Calculated properties

We ran MACE-MPA-0 (machine-learned potential) on orthorhombic Ni$_{3}$Se$_{2}$ [Cmcm] and found that its volume is 13.8 Å³/atom. Experiment gives Ni3Se2 (R32) a volume of 15.22 Å³/atom (diffraction).
When orthorhombic Cl [Cmce] (external pressure of 6 GPa) is calculated with rev-vdW-DF2, the volume is 20.1 Å³/atom. When Cl (Cmce) at ambient pressure is measured, the volume is 29.12 Å³/atom (160 K, diffraction).
When tetragonal LiLa$_{2}$AgO$_{2}$Te$_{2}$ [P$\bar{4}$m2] is calculated with r2SCAN meta-GGA, the volume is 22.0 Å³/atom.
We ran TM on tetragonal Ba$_{2}$OsP$_{2}$ [I4/mmm] (external pressure of 2 GPa) and found that its volume is 28.4 Å³/atom.
We ran r2SCAN+rVV10 on orthorhombic RuCo$_{2}$NiPtAl$_{5}$ [Amm2] and found that its volume is 12.4 Å³/atom.
When rhombohedral CsLaSTe [R3m] is calculated with HSE06 hybrid DFT, the volume is 37.7 Å³/atom.
We ran DFT (PBEsol) on cubic Rb$_{2}$LiNF$_{6}$ [Fm$\bar{3}$m] and found that its volume is 12.9 Å³/atom.
When Pb5Ge2Sn3 [Imm2] is calculated with N12, the volume is 36.4 Å³/atom.